Simulation summary

compound, symmetry, system, functional, remark, ω_max(Γ) [1/cm], experiment
Hf2MoV2W, No. 12, -, SevenNet-0 (machine-learned potential), without LO-TO splitting, 189, -
F6KNaZn2, No. 225, -, PET-OMAD-S (machine-learned potential), without LO-TO splitting, 537, -
trigonal tellurium, -, +2.4% (0001) biaxial strain, PET-OMAD-S+D3(BJ) (machine-learned potential), doubtful: it relaxed to a cell whose proportions differ from the given one's by over 8%; without LO-TO splitting, 107, unstrained Te (P3221): highest zone-centre phonon = 141 cm⁻¹ (Raman at room temperature)
HfN6Zr5, No. 12, -, PET-OMAD-S (machine-learned potential), without LO-TO splitting, 539, -
AlGa2InO6, No. 164, -, PBEsol, without LO-TO splitting, 676, -
lonsdaleite germanium, -, -, rev-vdW-DF2, without LO-TO splitting, 277, "highest zone-centre phonon = 299 cm⁻¹ (4-layer polytype, powder, Raman)"
YScSi2O7, C2, -1% uniaxial strain along [100], PBEsol, without LO-TO splitting, 1070, -
Pb2ZrTiO6, Amm2, -, PBEsol, without LO-TO splitting, 786, -
MoNbSSe3, No. 156, -, GFN1-xTB (tight binding), without LO-TO splitting, 320, -
trisodium arsenide (Na3As), No. 225, -, PET-OMat-S (machine-learned potential), without LO-TO splitting, 172, -
In2SeTe, -, 2D form, r2SCAN+SOC, without LO-TO splitting, 212, -
CdHg2Zn3Te6, Cm, -, SevenNet-l3i5+D3(BJ) (machine-learned potential), without LO-TO splitting, 179, -